DFT results

According to PET-OMAD-S+D3(BJ) (machine-learned potential), BiCl3 in P-31m has a V/N of 29 Å³/atom. In experiments on BiCl3 (Pna21), the volume is 27.58 Å³/atom (diffraction). According to PBE, Al<sub>3</sub>N<sub>2</sub>As in #156 has a formation energy of -0.7 eV per atom. According to PBE, a two-dimensional crystal of BiSb<sub>3</sub>Se<sub>2</sub>Te<sub>4</sub> (+0.5% biaxial strain in its plane) has an IP of 5.2 eV. According to rVV10, ZnSn<sub>3</sub>O<sub>4</sub> in #99 (remark: doubtful) has a CBM effective mass of 0.72 m₀. At the r2SCAN level, ZrTi3Se8 in P-4m2 shows a formation energy of -1.2 eV per atom. At the SevenNet-l3i5 (machine-learned potential) level, Ba3ZrSn2O9 in P-3m1 shows a C<sub>44</sub> of 90.71 GPa. According to PBEsol, α-Zr in P63/mmc has an average DOS within approximately ±0.2 eV of the Fermi level of 1.022 states/eV per atom and an average band velocity magnitude at E<sub>F</sub> of 3.340 10⁵ m/s. According to SevenNet-0 (machine-learned potential), CrB-type yttrium monosilicide has a formation energy of -0.9 eV per atom. As measured, YSi (Cmcm) has a formation enthalpy of -135 kJ/mol, or -0.698 eV/atom (298 K). According to GW (G₀W₀@LDA), hexagonal diamond (carbon) has a calculated direct band gap of 6.755 eV. Measurements on C (diamond, Fd-3m) find a smallest direct gap of 7.5 eV (approximate). According to PBE, GeSiCSn in #156 (at 8 GPa) has a V/N of 18 Å³/atom. According to PBE, ordered Ge<sub>0.25</sub>Si<sub>0.75</sub>O<sub>2</sub> in #10 (-1.6% uniaxial strain along [100]) has a calculated direct band gap of 3.748 eV. At the PBEsol level, Fe<sub>3</sub>Pt<sub>2</sub>Ni<sub>3</sub> in #99 (-1.5% uniaxial strain along [110]) shows a magnetic moment per atom of 1.4 μ_B/atom. At the GFN1-xTB (tight binding) level, Ge<sub>3</sub>C in #115 (remark: without LO-TO splitting) shows a highest-frequency Γ mode without LO–TO splitting of 442 cm^-1. At the r2SCAN level, In<sub>2</sub>AlAs<sub>3</sub> in #119 (-2% uniaxial strain along [110]) shows a lowest zone-center optical phonon frequency (negative if imaginary) of 52.85 cm^-1. According to SCAN, rock-salt SrO in Fm-3m has a V/N of 17 Å³/atom. Measurements on it find a volume of 14.99 Å³/atom (diffraction). At the PBEsol level, Th<sub>3</sub>In<sub>5</sub> in #63 shows an average DOS within approximately ±0.4 eV of the Fermi level of 0.542 states/eV per atom. According to PET-OMAD-S (machine-learned potential), Hf<sub>4</sub>C<sub>3</sub>N in #166 (+1% biaxial strain in the (0001) plane) has a ΔE vs. the undeformed cell of 3.488 meV atom⁻¹ and an average of the two in-plane principal stresses (tension taken as positive) of 4.608 GPa. According to HSE06@PBE, ordered Zr<sub>0.5</sub>Hf<sub>0.5</sub>O<sub>2</sub> in #115 (+2% biaxial strain in the (001) plane, other dimensions held) has a calculated band gap of 6.0 eV. At the LDA level, Sn5CuO6 in Pm shows an average DOS within approximately ±0.4 eV of the Fermi level of 0.182 states/eV per atom. At the SevenNet-l3i5 (machine-learned potential) level, Mn3FeNi12 in P4/mmm (+1.5% biaxial strain in the (001) plane) shows a V/N of 11 Å³/atom. According to PBE, TaReS<sub>2</sub>Te<sub>2</sub> in #44 (-1.5% biaxial strain in the (010) plane) has an average DOS within approximately ±0.4 eV of the Fermi level of 0.486 states/eV per atom. At the CHGNet 0.3.0 (machine-learned potential) level, InBiFe<sub>2</sub>O<sub>6</sub> in #146 shows a lowest zone-center optical phonon frequency (negative if imaginary) of 100.2 cm^-1. At the LDA level, GaAlSeO<sub>6</sub> in #113 shows a hole eff. mass (directional harmonic avg.) of 1.463 m₀. According to PBE+U, Sr<sub>5</sub>Fe<sub>2</sub>WO<sub>10</sub> in #139 has a unit cell dimension a of 5.370 angstrom and a c lattice constant of 18.38 angstrom.